Bi2Sb2SeTe5 [Pm, monoclinic], two-dimensional structure, 2-layer slab | PBE+D3(BJ) | mean distance to the nearest neighbour: 3.028 Å | height between the outermost atoms: 17.50 Å | mean spacing of the layers: 10.04 Å
CdHgSe2 [P3m1, trigonal] | PET-OMat-S (machine-learned potential) | formation energy: -0.41 eV/atom
Y2C2IBr, substitutional chlorine impurity at the bromine site (ClBr) in a sheet, site fraction 1/4 | DFT-LDA | density of states within about 0.4 eV of the Fermi level: 0.262 states/eV per atom
wilkmanite (Ni3Se4) [C2/m], (001) surface, 5.3 Å film | DFT (r2SCAN) | density of states within about 0.2 eV of the Fermi level: 0.753 states/eV per atom
monoclinic GaAlO3 [C2/m, monoclinic], (1 0 0) face, d_slab = 17.5 Å | PBE+D3 | electron affinity: 3.69 eV
orthorhombic ZnGeN2 [Pna2_1, orthorhombic] | DFT (PBE) | calculated band gap: 1.68 eV; vs experiment: band gap = 3.3 eV (orthorhombic, direct)
CuGaSiO4 [Cc], Mn substituting for Cu, 1 in 6 | DFT (PBE) (remark: doubtful: the moment doesn't fit the electron count, so bands are partly filled on this k-mesh) | net spin moment of the cell: 4.786 μB | largest spin moment on one atom: 3.898 μB
CaMgRb2F6 [Fm-3m, cubic] | PBE+D3 | volume: 16.0 Å³/atom
MnTe2 [Fd-3m, cubic], (0 0 1) face, d_slab = 10.9 Å | DFT (PBE) | surface energy: 0.31 J/m2
orthorhombic BaI2 [Pnma, orthorhombic] | DFT (PBE) | lattice constant a: 8.990 Å | lattice constant b: 5.443 Å | lattice constant c: 10.87 Å | density: 4.885 g/cm³ | mean distance to the nearest neighbour: 3.552 Å | shortest distance between two atoms: 3.534 Å; vs experiment: a = 8.922, b = 5.304, c = 10.695 Å (quoted from Brackett et al., on the paper's own axes), density = 5.15 g/cm³ (C23)
AgO [P4_2/mmc, tetragonal], (1 0 1) face, d_slab = 11.1 Å | DFT (PBEsol) | work function: 5.51 eV
ilmenite-type LiAsO3, neutral arsenic-site vacancy (VAs), 40-atom supercell | DFT (PBEsol) | net spin moment of the cell: 5 μB | largest spin moment on one atom: 0.397 μB